DFT results

Formula  Symmetry  System  Functional  Calculated band gap [eV]  observed
ZnSnSb2  I-42d  (110) surface, 4.4 Å film  DFT (PBEsol)  0.48  bulk ZnSnSb2 (chalcopyrite, I-42d): band gap = 0.4 eV (298 K)
antifluorite potassium chloroplatinate  -  (110) surface plane, 10.3 Å film  DFT (PBEsol)  1.77  -
Ag$_3$PS$_4$ (100)  Pmn2$_1$, orthorhombic  15.1 Å film  PBE0@PBE  3.46  bulk Ag3PS4 (Pmn21): optical gap = 2.43 eV (at room temperature, by diffuse reflectance)
Janus SnSSe  P3m1, trigonal  2D sheet, 1 layer  PBE+D3(BJ)  0.91  SnSSe (alloy, P-3m1): band gap = 1.59 eV (nanostructure, diffuse reflectance)
PbCl2-type CaF$_2$ (010)  -  5.5 Å film  HSE06@PBE  8.89  bulk CaF2 (Fm-3m): band gap = 11.6 eV (band edge from absorption shoulder above the 11.2 eV exciton peak, VUV optical spectroscopy)
ScGaO3  R3c  (11-20) surface, 10.5 Å film  DFT (PBE)  2.66  -
scheelite LaNbO$_4$  -  -  PBE0@PBE  6.90  LaNbO4 (monoclinic fergusonite, C2/c): band gap = 4.35 eV (powder, UV-vis diffuse reflectance)
gamma-CuBr  -  -  DFT (PBE)  0.41  band gap = 2.91 eV (zinc blende, 300 K)